mBEEF predicts that strontium ruthenium osmium oxide (SrRuOsO6) in P312 (remark: doubtful: the gap is so narrow that the bands may be crossed or inverted) has a calculated smallest direct gap of 0.048 eV.
GGA-PBEsol gives a film with its surfaces parallel to the (001) planes of nickel bismuth selenide (NiBiSe) (ca. 9 Å thick, outermost bismuth exchanged for arsenic) a density of states within about 0.2 eV of the Fermi level of 0.554 states/eV per atom.
SCAN+rVV10 gives Mg at the Si position in CuSiO3 in Pmma (substituted fraction x = 1/8) (remark: not the ground state; doubtful: it includes the strain energy of another functional's geometry) a substitution energy of 3.69 eV.
LDA gives Zn at the Ga position (5-fold site) in intermetallic CaNiGa6 in P4/mmm (substituted fraction x = 1/24) (remark: doubtful: it includes the strain energy of another functional's geometry) a substitution energy of 0.03 eV.
GGA-PBEsol predicts that the intermetallic CrCo3(100) surface in I4/mmm (5.2-Å-thick slab) (remark: doubtful) has a net moment of 0.95 μB/atom.
GGA-PBEsol predicts that Sc3In3Sb2Te4 in P-1 (remark: doubtful: the cell and its end members may not have kept one structure) has an energy of mixing from Sc3SbTe2 and In3SbTe2 in the C2/c structure of 24.07 meV/atom.
HSE06 gives the intermetallic FeNi2(001) surface in Cmcm (3.5-Å-thick slab) a calculated band gap of 0.00 eV.
GGA-PBEsol gives neutral Hf on the Sc site in scandium hafnium zirconium nitride (ScHf2ZrN4) in P2/m (32-atom supercell, elemental reference states) a defect formation energy of 0.68 eV.
r²SCAN predicts that the (001) surface of ZrTiO4 in C2/m (14.4 Å film) has a calculated smallest direct gap of 3.245 eV. When bulk ZrTiO4 (alloy, Pbcn) is measured, the band gap is 3.65 eV (diffuse reflectance at room temperature).
GGA-PBEsol predicts that the (100) face of lanthanum zirconium silicide (LaZrSi) in P4/nmm (8.5-Å-thick slab) has a calculated band gap of 0.00 eV.
HSE06 predicts that a film with its surfaces parallel to the (010) planes of intermetallic Pd5Ag (ca. 12 Å thick, outermost palladium exchanged for platinum) has a work function of 5.91 eV.
r²SCAN predicts that Ru substituting for Fe (next to 8 Fe) in Fe3Al in Fm-3m (1 in 24) has a lattice constant a of 5.808 Å, a mean distance from the doped site to its 8 nearest neighbours of 2.561 Å and a change in volume per atom of 1.128 %.